MnFe2 (P-3m1) (+1.5% biaxial strain in the (10-10) plane) was studied in revTPSS, where its net magnetic moment equals 1.81 μB/atom.

Within GGA-PBE, RuCo5 (P2/m) (+1% uniaxial strain along [010], other dimensions held) is found to have a density of states within about 0.2 eV of the Fermi level of 1.412 states/eV per atom, a spin polarisation near the Fermi level of -45.15 %, a largest spin moment on one atom of 1.755 μB, an energy relative to the unstrained cell of 1.244 meV/atom and a uniaxial stress, positive in tension of 3.640 GPa.

Within GGA-PBE, ordered Mg₀.₅Zn₀.₅O (P3m1) (pressurized to 15 GPa) is found to have a lowest optical phonon at the zone centre (negative if imaginary) of 127.6 cm⁻¹, a mean electronic relative permittivity of 3.632 and a long-wavelength refractive index (mean over directions) of 1.906.

HfRhSi (P6̄2m) was studied in PW91, where its calculated band gap equals 0.00 eV.

Within r2SCAN meta-GGA, zinc-blende CdS (F-43m) is found to have a hole mass (harmonic mean over directions) of 0.350 m_e and a highest zone-centre vibration of the computed cell of 286.5 cm⁻¹. When CdS (P63mc) is measured, the hole mass is 0.8 m_e (density-of-states).

A nanosheet of HfSnSe₂S₂ (+1.6% in-plane uniaxial strain perpendicular to the shortest lattice vector) was studied in RPBE, where its energy relative to the unstrained cell equals 1.018 meV/atom and its uniaxial stress, positive in tension equals 0.418 N/m.

Within CHGNet 0.3.0 (machine-learned potential), BaHfO₂S (P4/mmm) is found to have a bulk modulus of 105 GPa.

K₂CaH₂Cl₂ (P4/mmm) was studied in WC, where its hole mass (harmonic mean over directions) equals 1.728 m_e.

Within r2SCAN meta-GGA, sodalite-type magnesium oxide is found to have a volume of 14.4 Å³/atom. In experiments on MgO (Fm-3m), the volume is 9.44 Å³/atom (diffraction).

Within DFT-LDA, CuAu-I ordered Ga₀.₅In₀.₅As (pressurized to 1.5 GPa) (remark: without LO-TO splitting) is found to have a highest zone-center phonon frequency of 253 cm-1.

Within r2SCAN meta-GGA, HfTi₂Nb₃C₅N (Cm) is found to have a density of states within about 0.4 eV of the Fermi level of 0.282 states/eV per atom.

V2Co9Ni12C6 (Fm-3m) was studied in GGA-PBE, where its lattice constant a equals 10.30 Å.

Within GGA-PBEsol, ScHfFe₄ (F4̄3m) is found to have a volume of 13.4 Å³/atom.

ordered HfS₀.₅SeTe₀.₅ (P3m1) was studied in r²SCAN+rVV10, where its density of states within about 0.2 eV of the Fermi level equals 0.163 states/eV per atom.

GaBNAs (P-6m2) was studied in PBE+D3(BJ), where its density equals 4.421 g/cm³, its mean distance to the nearest neighbour equals 1.902 Å, its lattice constant a equals 3.294 Å, its lattice constant c equals 6.773 Å and its mean distance from the As site to its 3 nearest neighbours equals 1.902 Å.

WVO₄ (Cmmm) ((001)-plane biaxial strain: +2%) was studied in DFT-LDA, where its density of states within about 0.2 eV of the Fermi level equals 0.531 states/eV per atom, its energy relative to the unstrained cell equals 13.66 meV/atom and its mean in-plane stress, positive in tension equals 11.18 GPa.

MgCo₂Sn₂S₂ (C2/m) (-4.5% biaxial strain in (001), no Poisson relaxation) was studied in GGA-PBE, where its density of states within about 0.2 eV of the Fermi level equals 0.513 states/eV per atom, its largest spin moment on one atom equals 0.000 μB, its energy relative to the unstrained cell equals 40.78 meV/atom and its mean in-plane stress, positive in tension equals -9.158 GPa.

LiZn (P4/mmm) was studied in GGA-PBE, where its formation energy equals -0.16 eV/atom.

CrPtTe4 (P2/m) (at 8 GPa) was studied in DFT-LDA, where its density of states within about 0.2 eV of the Fermi level equals 0.375 states/eV per atom, its spin polarisation near the Fermi level equals 14.95 % and its largest spin moment on one atom equals 2.589 μB.

Within r2SCAN meta-GGA, HfNiSi4 (P2/c) (at 12 GPa) is found to have a density of states within about 0.4 eV of the Fermi level of 0.349 states/eV per atom.

Within SevenNet-l3i5 (machine-learned potential), MoCo2NiSi8 (R3m) is found to have an elastic constant C44 of 58.48 GPa, a Poisson's ratio (Hill average) of 0.413, a longitudinal speed of sound in a polycrystal of 6.379 km/s, a transverse speed of sound in a polycrystal of 2.450 km/s and an elastic Debye temperature of 347.1 K.

WGeSi (Pmc2₁) was studied in PET-OMAD-S (machine-learned potential), where its bulk modulus equals 195 GPa.

wurtzite aluminum nitride (+0.75% axial strain in the [112̄0] direction) was studied in GGA-PBEsol, where its volume equals 10.5 Å³/atom. In experiments on unstrained AlN (P63mc), the volume is 10.43 Å³/atom (diffraction).

LiNi₂BiO₄ (C2/m) was studied in PBE+U, where its formation energy equals -1.39 eV/atom.

Within rVV10, AlB3As4 (C2/m) is found to have a mean distance from the As site to its first shell of neighbours of 2.019 Å.

Within GGA-PBE, Sr₂NbAuO₆ (Fm3̄m) is found to have a density of 6.625 g/cm³, a mean distance to the nearest neighbour of 2.180 Å, a lattice constant a of 8.255 Å and a mean distance from the Au site to its 6 nearest neighbours of 2.155 Å.

Within DFT-LDA, BaFe₂S₃ (Cmcm) is found to have a formation energy of -1.24 eV/atom.

Pb2ZrTiO6 (Fm-3m) was studied in WC, where its mean electron effective mass equals 0.73 m_e.

A sheet of BiSb3Te6 was studied in SCAN (remark: doubtful: it includes the strain energy of another functional's geometry), where its formation energy equals -0.09 eV/atom.

Within GFN1-xTB (tight binding), Ti₃GeO₈ (Cm) ((100)-plane biaxial strain: +1.5%) (remark: doubtful: it relaxed to a cell whose proportions differ from the given one's by over 8%) is found to have a hole mass (harmonic mean over directions) of 1.067 m_e, an energy relative to the unstrained cell of 3.129 meV/atom and a mean in-plane stress, positive in tension of 3.306 GPa.

Within PBE+U, EuTiGe3O9 (P-6c2) is found to have a volume of 14.6 Å³/atom.

Within GGA-PBEsol, LaNiIn₂ (Cmmm) is found to have a volume of 23.0 Å³/atom.